{"compound": "YScInN3", "space_group": "P3m1, trigonal", "system": "+1.5% biaxial strain in the (0001) plane", "method": "DFT (PBE)", "unit cell dimension a [Å]": 3.406, "unit-cell edge length c [Å]": 7.979, "theoretical density [g/cc]": 6.023, "mean NN distance [Å]": 2.348, "shortest In nearest-neighbour distance [Å]": 2.370, "first-shell In bond distance (max.) [Å]": 2.408}
{"compound": "GaB2As3", "space_group": "Imm2, orthorhombic", "system": "+1% biaxial strain in the (001) plane", "method": "DFT (PBE)", "unit cell dimension a [Å]": 3.625, "unit-cell edge length b [Å]": 10.94, "unit-cell edge length c [Å]": 5.143, "theoretical density [g/cc]": 5.147, "mean NN distance [Å]": 2.160, "shortest B nearest-neighbour distance [Å]": 2.111}
{"compound": "silicon-II", "system": "-2.4% uniaxial strain along [110]", "method": "DFT (PBEsol)", "unit cell dimension a [Å]": 4.720, "unit-cell edge length c [Å]": 2.659, "theoretical density [g/cc]": 3.151, "mean NN distance [Å]": 2.452, "shortest Si nearest-neighbour distance [Å]": 2.452, "first-shell Si bond distance (max.) [Å]": 2.659, "lab value": "unstrained Si (Fd-3m): density = 2.3 g/cm³ (298 K, rounded value)"}
{"compound": "SrHfTa2O8", "space_group": "Cm", "method": "DFT (PBEsol)", "unit cell dimension a [Å]": 15.08, "unit-cell edge length b [Å]": 3.865, "unit-cell edge length c [Å]": 5.594, "theoretical density [g/cc]": 7.753, "mean NN distance [Å]": 1.979, "lattice parameter β (conventional cell) [degrees]": 96.64}
{"compound": "yttrium monochloride", "system": "2D form", "method": "DFT (PBEsol)", "unit cell dimension a [Å]": 3.658, "mean NN distance [Å]": 2.743, "separation of the outermost nuclei along the surface normal [Å]": 6.323, "shortest Cl nearest-neighbour distance [Å]": 2.743, "first-shell Cl bond distance (max.) [Å]": 2.743}
{"compound": "Ba6GeN2Te", "space_group": "P-6m2, hexagonal", "system": "-1% biaxial strain in the (0001) plane", "method": "DFT (PBE)", "unit cell dimension a [Å]": 7.547, "unit-cell edge length c [Å]": 6.746, "theoretical density [g/cc]": 5.251, "mean NN distance [Å]": 2.911, "shortest N nearest-neighbour distance [Å]": 2.689, "first-shell N bond distance (max.) [Å]": 2.704}
{"compound": "Ta2Si4C5", "space_group": "R-3m", "method": "rVV10", "unit cell dimension a [Å]": 3.100, "unit-cell edge length c [Å]": 45.82, "theoretical density [g/cc]": 6.980, "mean NN distance [Å]": 1.970}
{"compound": "NiAl7", "space_group": "Cmmm, orthorhombic", "system": "-3% uniaxial strain along [100]", "method": "DFT (PBE)", "unit cell dimension a [Å]": 7.441, "unit-cell edge length b [Å]": 11.92, "unit-cell edge length c [Å]": 2.777, "theoretical density [g/cc]": 3.339, "mean NN distance [Å]": 2.613, "shortest Al nearest-neighbour distance [Å]": 2.544}
{"compound": "Si5GeN8", "space_group": "Cc, monoclinic", "method": "DFT (r2SCAN)", "unit cell dimension a [Å]": 7.805, "unit-cell edge length b [Å]": 13.56, "unit-cell edge length c [Å]": 5.675, "theoretical density [g/cc]": 3.594, "mean NN distance [Å]": 1.734, "lattice parameter β (conventional cell) [degrees]": 90.61}
{"compound": "ZnAl2ZrN4", "space_group": "Pm, monoclinic", "method": "DFT (PBEsol)", "unit cell dimension a [Å]": 5.300, "unit-cell edge length b [Å]": 3.279, "unit-cell edge length c [Å]": 5.499, "theoretical density [g/cc]": 4.633, "mean NN distance [Å]": 1.924, "lattice parameter β (conventional cell) [degrees]": 90.49}
{"compound": "hafnium titanate", "space_group": "P-4m2, tetragonal", "method": "DFT (r2SCAN)", "unit cell dimension a [Å]": 3.476, "unit-cell edge length c [Å]": 5.160, "theoretical density [g/cc]": 7.732, "mean NN distance [Å]": 1.976, "lab value": "HfTiO4 (Pbcn): density = 7.21 g/cm³"}
{"compound": "Pb2HfTiO6", "space_group": "P4/mmm, tetragonal", "method": "DFT (PBE)", "unit cell dimension a [Å]": 5.733, "unit-cell edge length c [Å]": 4.093, "theoretical density [g/cc]": 9.094, "mean NN distance [Å]": 2.171}
{"compound": "Sn2GeC", "space_group": "P-4m2, tetragonal", "system": "+1% biaxial strain in the (001) plane", "method": "DFT (r2SCAN)", "unit cell dimension a [Å]": 3.973, "unit-cell edge length c [Å]": 5.614, "theoretical density [g/cc]": 6.036, "mean NN distance [Å]": 2.374, "shortest C nearest-neighbour distance [Å]": 2.308, "first-shell C bond distance (max.) [Å]": 2.308}
{"compound": "bismuth oxytelluride", "space_group": "R3m, rhombohedral", "system": "at 4 GPa", "method": "rev-vdW-DF2", "unit cell dimension a [Å]": 3.825, "unit-cell edge length c [Å]": 23.70, "theoretical density [g/cc]": 9.582, "mean NN distance [Å]": 2.548, "shortest Te nearest-neighbour distance [Å]": 2.955, "first-shell Te bond distance (max.) [Å]": 2.955}
{"compound": "WMo3O12", "system": "sheet, +2% uniaxial strain in its plane, at right angles to a shortest lattice vector", "method": "DFT (r2SCAN)", "unit cell dimension a [Å]": 3.748, "unit-cell edge length b [Å]": 7.597, "mean NN distance [Å]": 1.800, "separation of the outermost nuclei along the surface normal [Å]": 6.306, "shortest O nearest-neighbour distance [Å]": 1.662, "first-shell O bond distance (max.) [Å]": 1.965}
{"compound": "Mg3HgSTe3", "space_group": "P3m1, trigonal", "method": "DFT (PBEsol)", "unit cell dimension a [Å]": 4.453, "unit-cell edge length c [Å]": 14.32, "theoretical density [g/cc]": 4.646, "mean NN distance [Å]": 2.658}
{"compound": "Cd3Zn3S5Se", "space_group": "P3m1", "method": "DFT (PBEsol)", "unit cell dimension a [Å]": 3.977, "unit-cell edge length c [Å]": 19.68, "theoretical density [g/cc]": 4.758, "mean NN distance [Å]": 2.381, "shortest Zn nearest-neighbour distance [Å]": 2.305, "first-shell Zn bond distance (max.) [Å]": 2.441}
{"compound": "NbZr2Mo3N6", "space_group": "P3m1, trigonal", "method": "DFT (PBE)", "unit cell dimension a [Å]": 3.205, "unit-cell edge length c [Å]": 14.86, "theoretical density [g/cc]": 8.130, "mean NN distance [Å]": 2.179}
{"compound": "hafnium diselenide", "space_group": "P-3m1, trigonal", "system": "at 2 GPa", "method": "PBE+D3(BJ)", "unit cell dimension a [Å]": 3.675, "unit-cell edge length c [Å]": 5.901, "theoretical density [g/cc]": 8.094, "mean NN distance [Å]": 2.655, "min. NN distance for Hf [Å]": 2.655, "lab value": "HfSe2 (CdI2 type, P-3m1) at ambient pressure: a = 3.748 Å; HfSe2 (P-3m1) at ambient pressure: density = 7.46 g/cm³"}
{"compound": "CsCNS", "space_group": "Pnma, orthorhombic", "method": "DFT (PBEsol)", "unit cell dimension a [Å]": 7.943, "unit-cell edge length b [Å]": 6.244, "unit-cell edge length c [Å]": 8.263, "theoretical density [g/cc]": 3.096, "mean NN distance [Å]": 1.785, "lab value": "a = 7.978, b = 6.332, c = 8.332 Å (diffraction, on the paper's own axes), density = 2.98 g/cm³ (orthorhombic)"}
{"compound": "TiPdSi2", "space_group": "P21/m, monoclinic", "system": "at 9 GPa", "method": "DFT (PBEsol)", "unit cell dimension a [Å]": 4.808, "unit-cell edge length b [Å]": 3.501, "unit-cell edge length c [Å]": 6.616, "theoretical density [g/cc]": 6.284, "mean NN distance [Å]": 2.385, "shortest Ti nearest-neighbour distance [Å]": 2.506}
{"compound": "NaLiNbO2", "space_group": "P3m1, trigonal", "method": "DFT (PBE)", "unit cell dimension a [Å]": 2.939, "unit-cell edge length c [Å]": 8.644, "theoretical density [g/cc]": 3.976, "mean NN distance [Å]": 2.121, "shortest O nearest-neighbour distance [Å]": 1.959, "first-shell O bond distance (max.) [Å]": 2.318}
{"compound": "YPd3Ge", "space_group": "P4mm, tetragonal", "system": "+1% biaxial strain in the (001) plane", "method": "DFT (PBEsol)", "unit cell dimension a [Å]": 4.035, "unit-cell edge length c [Å]": 5.514, "theoretical density [g/cc]": 8.893, "mean NN distance [Å]": 2.507, "shortest Y nearest-neighbour distance [Å]": 2.963, "first-shell Y bond distance (max.) [Å]": 3.548}
{"compound": "TiHf2SiO8", "space_group": "Pm", "method": "DFT (r2SCAN)", "unit cell dimension a [Å]": 4.576, "unit-cell edge length b [Å]": 3.046, "unit-cell edge length c [Å]": 9.252, "theoretical density [g/cc]": 7.224, "mean NN distance [Å]": 1.919, "lattice parameter β (conventional cell) [degrees]": 91.04}
{"compound": "YCr4Al8", "space_group": "I4/mmm, tetragonal", "method": "DFT (PBE)", "unit cell dimension a [Å]": 8.929, "unit-cell edge length c [Å]": 5.054, "lab value": "a = 8.94, c = 5.12 Å (CeMn4Al8 type)"}
{"compound": "Co10Pd5Ni", "space_group": "Pm, monoclinic", "system": "+1% uniaxial strain along [001]", "method": "DFT (PBEsol)", "unit cell dimension a [Å]": 4.430, "unit-cell edge length b [Å]": 5.179, "unit-cell edge length c [Å]": 8.327, "theoretical density [g/cc]": 10.26, "mean NN distance [Å]": 2.455, "shortest Pd nearest-neighbour distance [Å]": 2.522}
{"compound": "Pt2Se3Te", "space_group": "P-3m1", "method": "r²SCAN+D3(BJ)", "unit cell dimension a [Å]": 3.821, "unit-cell edge length c [Å]": 20.48, "theoretical density [g/cc]": 9.679, "mean NN distance [Å]": 2.564, "shortest Pt nearest-neighbour distance [Å]": 2.535, "first-shell Pt bond distance (max.) [Å]": 2.650}
{"compound": "Sc2TaNbO8", "space_group": "I-4, tetragonal", "method": "DFT (r2SCAN)", "unit cell dimension a [Å]": 4.995, "unit-cell edge length c [Å]": 10.49, "theoretical density [g/cc]": 6.242, "mean NN distance [Å]": 1.932}
{"compound": "VFeNiB", "space_group": "I-4, tetragonal", "method": "DFT (PBE)", "unit cell dimension a [Å]": 8.638, "unit-cell edge length c [Å]": 4.278}
{"compound": "CaPbTi2O6", "space_group": "P4/mmm, tetragonal", "system": "at 8 GPa", "method": "DFT (PBEsol)", "unit cell dimension a [Å]": 5.428, "unit-cell edge length c [Å]": 3.835, "theoretical density [g/cc]": 6.452, "mean NN distance [Å]": 2.074, "shortest Ca nearest-neighbour distance [Å]": 2.682, "first-shell Ca bond distance (max.) [Å]": 2.714}
{"compound": "L12 FeNi3", "space_group": "Pm-3m, cubic", "method": "DFT (PBEsol)", "unit cell dimension a [Å]": 3.487, "theoretical density [g/cc]": 9.086, "mean NN distance [Å]": 2.465, "lab value": "a = 3.55 Å (cP4)"}
{"compound": "TaSbSe5", "space_group": "Pm", "system": "at 2 GPa", "method": "PBE+D3(BJ)", "unit cell dimension a [Å]": 5.370, "unit-cell edge length b [Å]": 3.953, "unit-cell edge length c [Å]": 8.949, "theoretical density [g/cc]": 6.193, "mean NN distance [Å]": 2.551, "shortest Sb nearest-neighbour distance [Å]": 2.631}